Computed values

Task: estimate the HSE06+D3 result for CsOH in Cmc21.
Answer: unit-cell parameter a 4.289 Å, unit cell dimension b 11.230 Å and unit cell dimension c 4.397 Å

Q: What does PBE0 give for α-AlH₃?
A: The unit-cell parameter a is 4.415 Å and the unit cell dimension c is 11.752 Å.
As measured, AlH3 (R-3c) has a = 4.449, c = 11.804 Å (powder).

Q: What does MS2 give for LaAuSb2 in P4/nmm?
A: The unit-cell parameter a is 4.429 Å and the unit cell dimension c is 10.422 Å.
Experimentally, it has a = 4.434, c = 10.472 Å (tetragonal ZrCuSi2 type, powder XRD).

Q: What does HSE06+D3 give for scheelite-type BaWO4 in I41/a?
A: The unit-cell parameter a is 5.599 Å and the unit cell dimension c is 12.533 Å.
Experimentally, it has a = 5.64, c = 12.689 Å (tetragonal).

Task: estimate the PBE+D3 result for hexagonal close-packed Lu.
Answer: unit-cell parameter a 3.457 Å and unit cell dimension c 5.377 Å
As measured, it has a = 3.505, c = 5.549 Å (α, hP2, 298 K).

Q: What does PBE0 give for Ir2S3 in Pbcn?
A: The unit-cell parameter a is 8.451 Å, the unit cell dimension b is 6.001 Å and the unit cell dimension c is 6.144 Å.

Task: estimate the HSE06+D3 result for tetragonal BaCuSF in P4/nmm, #129.
Answer: unit-cell parameter a 4.044 Å and unit cell dimension c 8.909 Å
Measurements on BaCuSF (P4/nmm) find a = 4.123, c = 9.033 Å.

Q: What does DFT (PBE) give for rock-salt CsH?
A: The unit-cell parameter a is 6.433 Å.
When it is measured, a = 6.389 Å (rock-salt).

Task: estimate the DFT (PBE) result for cadmium thiogallate (CdGa₂S₄).
Answer: unit-cell parameter a 5.644 Å and unit cell dimension c 10.367 Å
As measured, CdGa2S4 (I-4) has a = 5.536, c = 10.16 Å (defect chalcopyrite, powder, 300 K, X-ray diffraction).

Task: estimate the LAK result for NaSc(SeO3)2 in Pnma.
Answer: unit-cell parameter a 12.872 Å, unit cell dimension b 5.505 Å and unit cell dimension c 8.176 Å
In the lab, it shows a = 12.807, b = 5.465, c = 8.141 Å (298 K, diffraction, on the paper's own axes).

Task: estimate the vdW-DF3-opt2 result for spinel LiTi₂O₄ in Fd3̄m, #227.
Answer: unit-cell parameter a 8.378 Å
Experiment gives it a = 8.391 Å (diffraction).

Q: What does DFT (PBE) give for cubic Ru₃Sn₇ in Im3̄m, #229?
A: The unit-cell parameter a is 9.472 Å.
Experimentally, it has a = 9.35 Å (D8f).